With Tersoff (force field), we obtain for Ge (P43212) a volume of 21.8 Å³ per atom. Measurements on it find a volume of 20.45 Å³/atom (diffraction).

Calculations on the (010) face of orthorhombic Co₄Pt₃Ni (No. 71) (5.6 Å film) with r²SCAN yield a density of states within about 0.2 eV of the Fermi level of 0.855 states/eV per atom, a spin polarisation near the Fermi level of -61.13 % and a largest spin moment on one atom of 2.180 μB.

With r2SCAN+rVV10, we obtain for orthorhombic Ti₄Co₃Ni (No. 38) (remark: doubtful: the cell and its end members may not have kept one structure) an energy of mixing from TiCo and TiNi in the Cmcm structure of 17.92 meV/atom.

Calculations on the (010) face of orthorhombic Au₄Al (No. 65) (9.7 Å film) with r2SCAN+SOC yield a density of states within about 0.2 eV of the Fermi level of 0.325 states/eV per atom.

With HSE06+D3(BJ), we obtain for rhombohedral BiBr₃ (No. 148) a volume of 33.8 Å³ per atom. Experimentally, BiBr3 (C2/m) has a volume of 36.37 Å³/atom (diffraction).

With r²SCAN, we obtain for Al substituting for Cd (next to 4 Te) in Cd4ZnSeTe4 (I-4m2) (1 in 20) a lattice constant a of 4.506 Å, a lattice constant c of 32.04 Å, a mean distance from the doped site to its 4 nearest neighbours of 2.657 Å and a change in volume per atom of 0.021 %.

Calculations on the (100) face of tetragonal RuGeSi (No. 129) (10.2 Å film) with HSE06 yield a density of states within about 0.2 eV of the Fermi level of 0.265 states/eV per atom.

With optB88-vdW, we obtain for a neutral V(O) center (site 1 of 6) in triclinic Sr₄Hf₃TiO₁₂ (No. 2) (40-atom cell, from the pure elements) (remark: doubtful: it includes the strain energy of another functional's geometry) a formation energy of 7.15 eV.

Calculations on the (100) surface of TiTa (Cmmm) (9.3 Å film) with r²SCAN yield a mean distance to the nearest neighbour of 2.707 Å, a distance between the film's outermost nuclei of 6.944 Å and a shortest distance between two atoms of 2.683 Å.

Calculations on monoclinic Ti₅Ta (No. 10) with r²SCAN yield a density of states within about 0.4 eV of the Fermi level of 1.477 states/eV per atom.

Calculations on orthorhombic MgCu₂SiS₂Se₂ (No. 42) with r²SCAN yield a hole mass (harmonic mean over directions) of 0.574 m_e, a shear modulus (Hill average) of 29.22 GPa, a Young's modulus (Hill average) of 77.36 GPa, a Poisson's ratio (Hill average) of 0.324, a longitudinal speed of sound in a polycrystal of 5.205 km/s and a transverse speed of sound in a polycrystal of 2.657 km/s.

With PBEsol+U, we obtain for the (001) face of monoclinic SrCuInS₃ (No. 11) (8.1 Å film) (remark: doubtful: it includes the strain energy of another functional's geometry) a surface energy of 0.46 J/m².

With PBEsol, we obtain for a Cd(Zn) center (site 1 of 2) in orthorhombic MgZn₄O₅ (No. 71) (1 in 20) a substitution energy of 1.12 eV.

With HSE06, we obtain for the (101̄1) face of hexagonal YCr₆Ge₆ (No. 191) (3.9 Å film) a theoretical band gap of 0.00 eV. When bulk YCr6Ge6 (P6/mmm) is measured, the band gap is 0 eV (a metal, no gap).

Calculations on Bi substituting for Sb in Cu3SbSe4 (I-42m) (1 in 4) with LDA yield a density of states within about 0.4 eV of the Fermi level of 0.426 states/eV per atom.

With HSE12+SOC, we obtain for the (010) face of orthorhombic Ba₃MgGe₂ (No. 72) (15.3 Å film) (remark: doubtful: it includes the strain energy of another functional's geometry) a surface energy of 0.41 J/m².

With HISS, we obtain for W5Mo3 (R32) a theoretical band gap of 0.00 eV.

Calculations on a neutral Mgᵢ center in tetragonal Mg₃Si₂ (No. 127) (40-atom cell, Si-rich) with SCAN+rVV10 (remark: doubtful: it includes the strain energy of another functional's geometry) yield a formation energy of 1.74 eV.

With OFR2, we obtain for tetragonal Ga₄Fe₄N (No. 139) a net magnetic moment of 0.28 μB per atom.

With AM05, we obtain for Hg substituting for B in RbZn2BO3Cl2 (R32) (1 in 4) a theoretical widest gap near the Fermi level of 2.878 eV and a theoretical gap between filled and empty levels of 0.339 eV. Experimentally, undoped RbZn2BO3Cl2 (R32) has an optical gap of 6.26 eV (UV absorption).

With HSE06, we obtain for the (112̄0) face of rhombohedral CaMgAu₄In₂ (No. 166) (11.9 Å film) a theoretical band gap of 0.00 eV.

Calculations on a neutral Hgᵢ center in orthorhombic CsRbHgSn (No. 38) (32-atom cell, from the pure elements) with N12 (remark: doubtful: it includes the strain energy of another functional's geometry) yield a formation energy of 0.28 eV.

Calculations on a Te(Cl) center in tetragonal Cs₂TaClBr₅ (No. 107) (1 in 4) with r2SCAN+D3(BJ)-ATM yield a density of states within about 0.4 eV of the Fermi level of 0.689 states/eV per atom.

With TPSS, we obtain for Y4HfN5 (I4/m) (remark: doubtful: it includes the strain energy of another functional's geometry) a formation energy of -1.86 eV per atom.